When BiSCl (Pnma) is measured, the formation enthalpy is -208 kJ/mol, or -0.717 eV per atom (give or take 0.023, at 298 K, from decomposition pressures).
Task: estimate the r2SCAN0 result for demicheleite-(Cl) (bismuth sulfochloride) in Pnma.
Answer: enthalpy of formation -0.75 eV per atom

Q: What does SCAN give for BaSn2S5 in Pccn?
A: The enthalpy of formation is -0.99 eV per atom.

Q: What does r2SCAN+U give for perovskite potassium nickel trifluoride?
A: The enthalpy of formation is -2.67 eV per atom.

Experimentally, GeI2 (P-3m1) has a formation enthalpy of -88.002 kJ/mol (298 K).
Task: estimate the PBE result for CdI2-type germanium diiodide.
Answer: enthalpy of formation -0.34 eV per atom

As measured, LaTe (Fm-3m) has a formation enthalpy of -279.2 kJ/mol (298 K, Knudsen effusion mass spectrometry).
Q: What does B3LYP give for rock-salt lanthanum monotelluride?
A: The enthalpy of formation is -1.76 eV per atom.

Measurements on TaCl3 (phase not stated) find a formation enthalpy of -553.5 kJ/mol (298 K).
Task: estimate the PBE result for TaCl3 in C2/m.
Answer: enthalpy of formation -1.22 eV per atom

As measured, YAg2 (I4/mmm) has a formation enthalpy of -79.8 kJ/mol (high-temperature direct synthesis calorimetry).
Q: What does rev-vdW-DF2 give for YAg2 in I4/mmm?
A: The enthalpy of formation is -0.37 eV per atom.

As measured, NiO (Fm-3m) has a formation enthalpy of -244.35 kJ/mol (298 K).
Q: What does PBE0 give for nickel(II) oxide (NiO) in Fm-3m?
A: The enthalpy of formation is -1.50 eV per atom.